Computed values

At the HSE06 level, BaPdSe$_{2}$O$_{6}$ (space group C2/c) shows a cell volume per atom of 18 Å³ per atom.
At the r²SCAN level, chalcopyrite-type ZnSiP$_{2}$ (-1.6% biaxial strain in the (001) plane) shows a cell volume per atom of 19 Å³ per atom.
At the r²SCAN level, Rb$_{2}$CdTiO$_{4}$ (rubidium cadmium titanium oxide) (space group I-4) shows a cell volume per atom of 19 Å³ per atom.
At the OFR2 level, intermetallic BaSr$_{3}$Pd (space group I4mm) shows a cell volume per atom of 46 Å³ per atom.
At the PET-OMAD-S (machine-learned potential) level, W$_{3}$Si$_{5}$C$_{8}$ (space group P3m1) shows a cell volume per atom of 11 Å³ per atom.
At the SevenNet-l3i5 (machine-learned potential) level, intermetallic MnNi$_{3}$Co (space group I4mm) shows a cell volume per atom of 11 Å³ per atom.
At the r²SCAN level, intermetallic Ti$_{2}$MnIn (space group P4/mmm) shows a cell volume per atom of 16 Å³ per atom.
According to HSE06, CaZnSiGeN$_{4}$ (space group I-4) (+1% biaxial strain in the (001) plane) has a cell volume per atom of 12 Å³ per atom.
According to HSE06, Be2Zn3S5 (space group R3m) (+2.4% uniaxial strain along [0001]) has a cell volume per atom of 18 Å³ per atom.
At the r²SCAN level, galena (PbS) (space group Fm-3m) shows a cell volume per atom of 27 Å³ per atom. In experiments on it, the volume is 26.15 Å³/atom (diffraction).
According to MACE-MPA-0 (machine-learned potential), In2Al5P5As2 (space group R3m) has a cell volume per atom of 23 Å³ per atom.
According to HSE06+D3, InGa$_{2}$TeSe$_{2}$ (space group P3m1) (at 1 GPa) has a cell volume per atom of 27 Å³ per atom.
At the mBEEF level, Mo$_{4}$NiGaC$_{2}$ (molybdenum nickel gallium carbide) (space group P-6m2) shows a cell volume per atom of 13 Å³ per atom.
At the PET-OMat-S (machine-learned potential) level, paramontroseite VO2 (space group Pnma) (-1% uniaxial strain along [001]) (remark: doubtful: it relaxed to a cell whose proportions differ from the given one's by over 8%) shows a cell volume per atom of 11 Å³ per atom. In experiments on unstrained VO2 (Pnma), the volume is 11.21 Å³/atom (diffraction).
At the MACE-MPA-0 (machine-learned potential) level, Ag$_{2}$In$_{2}$STe$_{3}$ (space group C2) shows a cell volume per atom of 32 Å³ per atom.
At the GGA-PBEsol level, MoP2 (space group Cmc21) (at 9 GPa) shows a cell volume per atom of 14 Å³ per atom.
At the r²SCAN level, Au2ZnGeS4 (space group Pmn21) shows a cell volume per atom of 22 Å³ per atom.
At the HSE06 level, SrMg3PbN4 (space group P-1) (P1 order with 27% unlike pairs) shows a cell volume per atom of 14 Å³ per atom.
At the MACE-MPA-0 (machine-learned potential) level, intermetallic Pd$_{3}$Cu$_{7}$ (space group C2/m) (-2.4% uniaxial strain along [001]) shows a cell volume per atom of 13 Å³ per atom.
According to GGA-PBEsol, intermetallic Y$_{4}$HfNi$_{5}$ (space group P4/mmm) has a cell volume per atom of 18 Å³ per atom.
At the BEEF-vdW level, HfWN (hafnium tungsten nitride) (space group P4/nmm) shows a cell volume per atom of 13 Å³ per atom.
At the r2SCAN+D3(BJ) level, C10H24Cu2N4O8 (space group P-1) (remark: not the ground state) shows a cell volume per atom of 8 Å³ per atom. Experimentally, it has a volume of 8.57 Å³/atom (123 K, diffraction).
According to r²SCAN, Cr3Cu (space group Cmmm) has a cell volume per atom of 11 Å³ per atom.
According to GGA-PBEsol, intermetallic MnCo$_{4}$Ni (space group P2/m) has a cell volume per atom of 11 Å³ per atom.
According to GGA-PBEsol, V5Au7 (space group C2/m) has a cell volume per atom of 15 Å³ per atom.
According to GGA-PBEsol, cubic InN (at 5 GPa) has a cell volume per atom of 15 Å³ per atom. In experiments on InN (P63mc) at ambient pressure, the volume is 15.39 Å³/atom (diffraction).
At the r²SCAN level, intermetallic CaRhIn (space group Pnma) shows a cell volume per atom of 22 Å³ per atom.
At the SevenNet-l3i5 (machine-learned potential) level, intermetallic MnPtCo$_{3}$Ni$_{3}$ (space group Amm2) (+1.5% biaxial strain in the (010) plane) shows a cell volume per atom of 12 Å³ per atom.
At the r²SCAN level, Zn$_{3}$CdSi$_{4}$As$_{6}$Sb$_{2}$ (space group P1) shows a cell volume per atom of 24 Å³ per atom.
At the r²SCAN level, Hf4Mo (space group R-3m) shows a cell volume per atom of 21 Å³ per atom.
At the r2SCAN+SOC level, intermetallic Zr$_{4}$Ga$_{3}$Al (space group Pmm2) shows a cell volume per atom of 19 Å³ per atom.
At the HSE06 level, intermetallic IrCuZn$_{6}$ (space group Pmm2) shows a cell volume per atom of 14 Å³ per atom.